First-principles data

When MnFeSe2 (P-4m2) is calculated with r2SCAN+rVV10 (remark: doubtful), the V/N is 18 Å3/atom. We ran EAM (force field) on bcc Mo and found that its V/N is 16 Å3/atom. Measurements on it find a volume of 15.58 Å³/atom (diffraction). We ran rVV10 on monoclinic ReTe4V (Cm) (at 4 GPa) and found that its V/N is 24 Å3/atom. When orthorhombic InS (Pnnm) (+1% uniaxial strain along [001]) is calculated with HSE06, the V/N is 26 Å3/atom. Experimentally, unstrained InS (Pnnm) has a volume of 23.29 Å³/atom (diffraction). When TiRh5Ni2 (I4/mmm) is calculated with r2SCAN, the V/N is 13 Å3/atom. We ran MACE-MPA-0 (machine-learned potential) on orthorhombic Ni5Ru (Amm2) (+1.2% biaxial strain in the (010) plane) and found that its V/N is 12 Å3/atom. When trigonal CaCd2P2 (P-3m1) (-2% biaxial strain in the (0001) plane) is calculated with PBEsol, the V/N is 21 Å3/atom. When unstrained CaCd2P2 (P-3m1) is measured, the volume is 22.28 Å³/atom (diffraction). When LaAuSn (P63mc) is calculated with PBEsol, the V/N is 25 Å3/atom.